Simulation summary

formula & space group & theory & average volume per atom [Å^3/atom] & expt. \\
\hline
cubic O$_4$PbSr$_3$ & Pm$\bar{3}$m & r2SCAN & 17 & - \\
YPdSi2 & Cmcm & r2SCAN+rVV10 & 18 & - \\
hexagonal BIr & P$\bar{6}$m2 & PBEsol & 11 & - \\
rhombohedral Al$_4$C$_{11}$Zr$_8$ & R$\bar{3}$m & r2SCAN & 13 & - \\
KSnSb & R-3m & r2SCAN+rVV10 & 36 & KSnSb (P63mc): volume = 35.89 Å³/atom (diffraction) \\
NiB4O7 & Cmcm & r2SCAN+U & 7 & - \\
monoclinic N$_3$Ti$_4$ & C2/m & r2SCAN & 11 & - \\
tetragonal Au$_3$CuSi$_2$Te$_8$Zn$_2$ & P$\bar{4}$ & r2SCAN & 29 & - \\
hexagonal B$_6$HfTi$_2$ & P6/mmm & r2SCAN+rVV10 & 9 & - \\
orthorhombic CuO$_4$Pd$_3$ & Pnnm & r2SCAN+U & 12 & - \\
orthorhombic BeTe$_2$Zn & Pna2$_1$ & HSE06 & 25 & - \\
tetragonal AgBeLiSiTe$_4$ & I$\bar{4}$ & r2SCAN+rVV10 & 27 & - \\
Ni3Be2Si2 & R3m & r2SCAN & 11 & - \\
GdB3O6 & P21/c & r2SCAN & 11 & GdB3O6 (C2/c): volume = 9.81 Å³/atom (diffraction) \\
monoclinic O$_6$TaTiV & Pc & r2SCAN+U & 11 & - \\
cubic Ga$_3$Sb$_4$V & P$\bar{4}$3m & r2SCAN+rVV10 & 29 & - \\
monoclinic CaGa$_4$O$_7$ & C2/c & r2SCANh & 13 & volume = 13.36 Å³/atom (diffraction) \\
monoclinic Ag$_2$Ga$_2$S$_3$Te & C2 & HSE06 & 24 & - \\
monoclinic BiO$_8$SbV$_2$ & C2 & r2SCAN & 13 & - \\
cubic Ag$_3$As$_6$Ge$_2$Sn$_3$ & I$\bar{4}$3m & HSEsol & 24 & - \\
monoclinic AsRh$_4$Sc$_3$Te$_3$Ti & Pm & r2SCAN+rVV10 & 18 & - \\
CdI2-type CoO$_2$ & - & r2SCAN & 10 & CoO2 (Cm): volume = 10.12 Å³/atom (diffraction) \\
tetragonal BeN$_2$Si & P$\bar{4}$m2 & HSE06 & 8 & BeN2Si (Pna21): volume = 8.36 Å³/atom (diffraction) \\
tetragonal AgBeCdInTe$_4$ & I$\bar{4}$ & r2SCAN & 31 & - \\
triclinic AsBiO$_3$ & P$\bar{1}$ & r2SCAN+D4 & 15 & - \\
α-IrV & - & r2SCAN & 14 & volume = 13.67 Å³/atom (diffraction) \\
monoclinic CuGe$_2$P$_3$ & Cc & r2SCAN+rVV10 & 19 & - \\
InGaHf2N2Cl2 & P-3 & r2SCAN & 20 & - \\
tetragonal O$_4$TiZr & I4$_1$/a & r2SCAN+rVV10 & 11 & - \\
triclinic S$_{10}$Se$_5$Si$_4$Sn$_8$Te & P1 & r2SCAN+rVV10 & 26 & - \\
LaRu2Ga2B & P4/mmm & r2SCAN & 17 & - \\
Mo4TcSiB2 & Fmm2 & r2SCAN & 12 & - \\